DFT results

At the r2SCAN+U level, CrF5NaORb2 (space group Fmm2) shows a mean atomic volume of 14.7 Å3/atom.

At the r2SCAN+rVV10 level, CeCu2Rb2Se4 (space group C2/m) shows a mean atomic volume of 26.0 Å3/atom.

At the DFT-r2SCAN level, Al8Ge (space group I4/mmm) shows a mean atomic volume of 16.1 Å3/atom.

According to DFT-r2SCAN, Fe6GaIr (space group R-3m) has a mean atomic volume of 12.5 Å3/atom.

At the DFT-r2SCAN level, Ir6VW (space group P4/mmm) shows a mean atomic volume of 14.2 Å3/atom.

At the DFT-r2SCAN level, TiVPd14 (space group P4/mmm) shows a mean atomic volume of 14.8 Å3/atom.

According to DFT-r2SCAN, Nb2Co2AlSb (space group I-42d) has a mean atomic volume of 16.5 Å3/atom.

According to DFT-r2SCAN, Cu13MoS16Si3 (space group P-43n) has a mean atomic volume of 17.4 Å3/atom.

According to DFT-r2SCAN, Cu2RhY3 (space group P4/mmm) has a mean atomic volume of 20.5 Å3/atom.

According to r2SCAN+rVV10, Br4CdK2 (space group P21) has a mean atomic volume of 34.0 Å3/atom.

According to r2SCAN+rVV10, C17H16O3 (space group P21) has a mean atomic volume of 9.0 Å3/atom.

At the DFT-r2SCAN level, AlGaSrZn2 (space group I4mm) shows a mean atomic volume of 20.5 Å3/atom.

According to DFT-r2SCAN, SrMgAu2 (space group R-3m) has a mean atomic volume of 24.8 Å3/atom.

At the DFT-r2SCAN level, CsNa2NbO4 (space group I-42m) shows a mean atomic volume of 17.9 Å3/atom.

At the DFT-r2SCAN level, Na4(SeO4)2·3H2O (space group Fdd2) shows a mean atomic volume of 11.1 Å3/atom. When it is measured, the volume is 11.15 Å³/atom (100 K, diffraction).

According to DFT-r2SCAN, Ir3La6Ni (space group P21/m) has a mean atomic volume of 29.0 Å3/atom.